formula; space group; system; experiment; method; ionisation energy [eV]
chalcopyrite LiInTe2; -; (110) surface plane, 13.8 Å thick film; -; PBEsol; 5.62
3R-MoS2; R3m; isolated sheet, 1-layer; MoS2 (2H monolayer, P63/mmc): ionisation energy = 6.02 eV (monolayer, UPS); LDA; 6.04
ordered GeS0.5Se0.5; P2_1/m; isolated sheet, N = 4 layers; GeS0.5Se0.5 (alloy, Pnma): ionisation energy = 5.6 eV (XPS); HSE06@PBE; 5.08
t-HfO2; -; (100) surface plane, 3.6 Å thick film; -; PBE; 6.10